First-principles data

Calculations on Li3Lu2ScPt3Ge3 [Imm2] with PBE0-1/3+SOC yield a computed VBM–CBM gap of 2.04 eV.
With HSE06, we obtain for Zr2Ti3Al [R-3m] a computed VBM–CBM gap of 0.00 eV.
With r²SCAN, we obtain for B2 TiRu (sheared by +4.5% between the [001] and [110] axes) a computed VBM–CBM gap of 0.00 eV. Experiment gives unstrained TiRu (B2, Pm-3m) a band gap of 0 eV (a metal, no gap).
Calculations on Cd4HgZnTe6 [P3m1] with HSE06 yield a computed VBM–CBM gap of 1.07 eV.
Calculations on KNaAg2C4N4 [P2/m] (P = 8 GPa) with GGA-PBEsol yield a computed VBM–CBM gap of 1.78 eV.
With HSE06, we obtain for ZrVNb2N4 [Pmm2] a computed VBM–CBM gap of 0.00 eV.
Calculations on InWN3 [R3c] with DD-r2SCANH yield a computed VBM–CBM gap of 2.45 eV.
With SCAN, we obtain for Ca3PtO4 [I4/mmm] a computed VBM–CBM gap of 2.38 eV.
With HSEsol, we obtain for tetragonal SiS2 [I-42d] (-1.5% strain applied along the [001] axis) a computed VBM–CBM gap of 4.14 eV.
Calculations on L12 YTl3 with WC yield a computed VBM–CBM gap of 0.00 eV. Measurements on it find a band gap of 0 eV (L1_2, a metal, no gap).
With LDA, we obtain for NaBa4CuC2O10 [I-42m] (at 3 GPa) a computed VBM–CBM gap of 1.23 eV.
With r²SCAN, we obtain for MnO [Cmc21] (-2% biaxial strain in the (001) plane) a computed VBM–CBM gap of 0.62 eV. Experiment gives unstrained MnO (Fm-3m) a band gap of 3.6 eV.
With B3PW91, we obtain for BSi2As [I-42d] (biaxially strained by +1.5% in the (001) plane) a computed VBM–CBM gap of 1.08 eV.
Calculations on α-quartz GeO2 [P3121] (+4.5% shear strain between [1-100] and [11-20]) with M05 yield a computed VBM–CBM gap of 6.49 eV. When unstrained GeO2 (hexagonal, quartz type, P3121) is measured, the band gap is 6.6 eV.
Calculations on ZnPbPAs [R3m] with rSCAN yield a computed VBM–CBM gap of 0.00 eV.
Calculations on BeZn3Se4 [Pm] (biaxially strained by +2.4% in the (010) plane, cell otherwise fixed) with optB88-vdW yield a computed VBM–CBM gap of 1.41 eV.
Calculations on NiPd5 [Cmmm] with LDA yield a computed VBM–CBM gap of 0.00 eV.
With HSE06, we obtain for Ti2RhPtPb2 [P-6m2] a computed VBM–CBM gap of 0.00 eV.
Calculations on MgZnSSe [Pmm2] (biaxially strained by -1% in the (001) plane) with HSE12 yield a computed VBM–CBM gap of 3.52 eV.
Calculations on BiSI [P21/m] (lattice fixed to that of BiSBr) with rVV10 yield a computed VBM–CBM gap of 1.16 eV. As measured, unstrained BiSI (Pnma) has a band gap of 1.59 eV.
With HSE06, we obtain for Hf2Pd2LiAg [Amm2] a computed VBM–CBM gap of 0.00 eV.
With HSEsol, we obtain for PtIn4 [Pm-3m] a computed VBM–CBM gap of 0.00 eV.
Calculations on Co2FeSi [Fm-3m] with WC yield a computed VBM–CBM gap of 0.00 eV.
With vdW-DF-cx, we obtain for Nb4C3N [P4/mmm] (lattice fixed to that of Hf4C3N) a computed VBM–CBM gap of 0.00 eV.